| compound | symmetry | case | functional | remark | theoretical band gap [eV] | measured |
|---|---|---|---|---|---|---|
| trigonal Mo2O8Sn | P-3m1, no. 164 | - | HSE06 hybrid DFT | - | 5.31 | - |
| cubic CoIr6Ti | Fm-3m, no. 225 | - | r2SCAN meta-GGA | - | 0.00 | - |
| monoclinic AgCsHfSSe2 | P21/m, no. 11 | - | DD-RSH-CAM with spin-orbit coupling | - | 1.76 | - |
| tetragonal O30S19SeZr25 | I4, no. 79 | - | HSE06 hybrid DFT | - | 1.85 | - |
| orthorhombic GeSbSm2 | Cmcm, no. 63 | - | r2SCAN meta-GGA | 4f levels left out | 0.00 | - |
| hexagonal ordered Ge0.125Si0.875 | P63mc, no. 186 | - | HSE06 hybrid DFT | - | 0.79 | - |
| Ge2SeS | Pmc21 | - | r2SCAN meta-GGA | - | 1.26 | Ge2SeS (alloy, Pnma): band gap 1.38 eV (polarised absorption and photoreflectance) |
| tetragonal Au2S4SnZn | I-4, no. 82 | - | HSE06 hybrid DFT | - | 0.48 | - |
| tetragonal AlLaMgPd2 | P4/nmm, no. 129 | - | r2SCAN meta-GGA | - | 0.00 | - |
| tetragonal Hf24O64PoSi7 | P-42m, no. 111 | - | r2SCAN meta-GGA | - | 4.06 | - |
| rhombohedral CaCo15GaS32Zn7 | R3m, no. 160 | - | HSE06 hybrid DFT | - | 1.39 | - |
| M-Nb2O5 | - | - | HSE06 hybrid DFT | - | 2.85 | Nb2O5 (phase not stated): band gap 3.4 eV (approximate) |
| Mg2PtO4 | Imma | - | HSE06 hybrid DFT | - | 2.90 | - |
| orthorhombic CuNSr | Pnma, no. 62 | - | r2SCAN meta-GGA | - | 0.36 | - |
| orthorhombic Sb2Zr5 | Ibam, no. 72 | - | r2SCAN meta-GGA | - | 0.00 | - |
| SrLaCuTiO6 | Pmma | - | r2SCAN+U | - | 0.00 | - |
| rhombohedral ordered WSe1.5S0.5 | R3m, no. 160 | start: r²SCAN | GW (G₀W₀@r2SCAN) | - | 1.69 | - |
| hexagonal AlTe | P63/mmc, no. 194 | - | DD-r2SCANH with spin-orbit coupling | - | 1.66 | - |
| orthorhombic I3La5O18Sr2Th5 | Cmcm, no. 63 | - | HSE06 hybrid DFT | - | 4.03 | - |
| LiMgMnIn13GaAs16 | P1 | - | r2SCAN+rVV10 | - | 0.00 | - |
| monoclinic ordered WTe0.5Se1.5 | Pm, no. 6 | - | HSE06 hybrid DFT | - | 0.00 | - |
| tetragonal Al2GeNi3 | P4/mmm, no. 123 | - | r2SCAN meta-GGA | - | 0.00 | - |
| PrAcAl2O6 | R32 | - | HSE06 hybrid DFT | 4f levels left out | 5.21 | - |
| tetragonal PaSeSi | I4/mmm, no. 139 | - | r2SCAN meta-GGA | - | 0.00 | - |
| hexagonal Au3YZn2 | P63/mmc, no. 194 | - | r2SCAN meta-GGA | - | 0.00 | - |
| monoclinic Ir8K15O30Sc7 | Cm, no. 8 | - | HSE06 hybrid DFT | - | 3.60 | - |
| triclinic O16Sb5Ta3 | P-1, no. 2 | - | G0W0 with spin-orbit coupling | - | 4.02 | - |
| cubic GeO8Te3 | Ia-3, no. 206 | - | HSE06 hybrid DFT | - | 4.69 | - |
| Sr11Ge4N6 | P4/nbm | - | HSE06 hybrid DFT | - | 0.43 | - |
| monoclinic GeMgNaSe3 | C2/m, no. 12 | - | HSE06 hybrid DFT | - | 2.95 | - |
| cubic BeCd3Se4 | P-43m, no. 215 | - | DD-r2SCANH with spin-orbit coupling | - | 2.40 | - |
| chalcopyrite As2BeSn | I-42d, no. 122 | - | HSE06 hybrid DFT | - | 1.32 | - |